optB88-vdW run on BCSc, (112̄0)-oriented film, about 7 Å thick, with Hf for the outermost Sc finished: work function Φ = 4.22 eV
PBE run on silver gallium oxide (AgGaO₂) in P3m1, (112̄0) surface plane, 9.3 Å film (remark: doubtful: the cells may differ in a second way, such as a distortion that only some of them made, so their differences needn't come from the stated change) finished: calculated smallest valence-to-conduction band gap at the same k-point = 1.051 eV; vs expt.: bulk AgGaO2 (Pna21): band gap 2.19 eV (powder)
PBEsol run on ordered InSb₀.₅P₀.₅ in P4̄m2 finished: mass density = 5.327 g/cm3, average nearest-neighbor distance ⟨dNN⟩ = 2.642 angstrom, average nearest-neighbor distance around P (CN = 4) = 2.597 angstrom, average nearest-neighbor distance around Sb (CN = 4) = 2.779 angstrom
PBEsol run on V2RuCoGe2 in Pmn21, (100) surface, 9.4 Å film finished: surface energy γ = 2.07 J m-2
PBEsol run on BaSrTi2O6 in Amm2 (remark: doubtful: it includes the strain energy of another functional's geometry) finished: ΔHf = -3.23 eV/atom
PBE run on CN₂Nb₂Ta in Imm2 finished: average DOS within approximately ±0.2 eV of the Fermi level = 0.324 states/eV per atom, GH = 152.2 GPa, Young's modulus (Voigt–Reuss–Hill average) = 388.9 GPa
HSE06@PBE run on corundum-type gallium oxide, (0001) surface plane, 6.7 Å film finished: calculated band-gap energy = 4.73 eV; vs expt.: bulk Ga2O3 (α, corundum, R-3c): band gap 5.1 eV
PBE+D4 run on Bi₃SbSe₆, neutral V_Bi defect (site 2 of 3) in a sheet, 20-atom cell (remark: doubtful) finished: total magnetic moment per cell = 0.000 μB, largest local spin magnetic moment μ_spin = 0.000 μB
PBEsol run on yttrium tetraboride (YB₄) in P4/mbm, neutral V_Y defect, 40-atom cell finished: average DOS within approximately ±0.4 eV of the Fermi level = 0.143 states/eV per atom
MACE-MPA-0 (machine-learned potential) run on MgZn4O5 in I-4 finished: ΔHf = -1.81 eV/atom
PBE run on ordered Zr₀.₂₅Ti₀.₇₅Si₂ in Cm finished: average DOS within approximately ±0.4 eV of the Fermi level = 0.281 states/eV per atom
PBE+D3(BJ) run on BiBr₆Sb in R3, atomically thin sheet, 1 layer finished: average nearest-neighbor distance ⟨dNN⟩ = 2.838 angstrom, vertical distance between the top and bottom atoms = 3.328 angstrom, lattice constant a = 7.078 angstrom